DFT results

PET-OMAD-S (machine-learned potential) run on Cu2InGaS4 (I-42m), at 4.5 GPa finished: average volume per atom = 18 Å³/atom
rev-vdW-DF2 run on InGa3S4 (R3m), at 8 GPa finished: average volume per atom = 20 Å³/atom
DFT (LDA) run on ZrPt2S2Se4 (Cm) finished: average volume per atom = 20 Å³/atom
DFT (r2SCAN) run on CrFeB8 (Pmn21), at 8 GPa finished: average volume per atom = 7 Å³/atom
r2SCAN+D3(BJ) run on Ce2GeBr2 (P-3m1) finished: average volume per atom = 31 Å³/atom
rev-vdW-DF2 run on HfSnTe4 (P-3m1), at 8 GPa finished: average volume per atom = 26 Å³/atom
MACE-MPA-0 (machine-learned potential) run on Mn3TeO6 (R-3) finished: average volume per atom = 13 Å³/atom; vs observed: volume 12.11 Å³/atom (293 K, diffraction)
DFT (PBEsol) run on Lu4ScGa5 (P4/mmm) finished: average volume per atom = 20 Å³/atom